With GFN1-xTB (tight binding), we obtain for ordered Ge<sub>1.5</sub>Si<sub>0.5</sub>C<sub>3</sub> (R3m, rhombohedral) a volume per atom of 11 Å³ per atom.
With MACE-MPA-0 (machine-learned potential), we obtain for K<sub>2</sub>TaAlO<sub>6</sub> (P4/mmm, tetragonal) (P4/mmm atomic arrangement with 67% mixed pairs) a volume per atom of 13 Å³ per atom.
Calculations on YNiAl<sub>3</sub> (Pnma, orthorhombic) (+1.5% axial strain in the [010] direction) with r2SCAN yield a volume per atom of 17 Å³ per atom.
With PET-OMat-S (machine-learned potential), we obtain for B2 VRu (Pm-3m, cubic) (pressure: 4 GPa) a volume per atom of 13 Å³ per atom. In the lab, VRu (Pm-3m) at ambient pressure shows a volume of 13.37 Å³/atom (diffraction).
With MACE-MPA-0 (machine-learned potential), we obtain for SnGeSeTe (R3m, rhombohedral) ((10-10) in-plane biaxial strain of +2%) a volume per atom of 29 Å³ per atom.
With r2SCAN, we obtain for Ta<sub>3</sub>Pd (Cmmm, orthorhombic) (pressure: 8 GPa) a volume per atom of 16 Å³ per atom.
With BEEF-vdW, we obtain for Pb<sub>2</sub>In<sub>2</sub>S<sub>3</sub>Po<sub>2</sub> (P-3m1, trigonal) a volume per atom of 30 Å³ per atom.
With r²SCAN+D3(BJ), we obtain for C5H12N2S (P21/c) (at 0.5 GPa) a volume per atom of 8 Å³ per atom. As measured, C5H12N2S (P21/c) at ambient pressure has a volume of 9.82 Å³/atom (293 K, diffraction).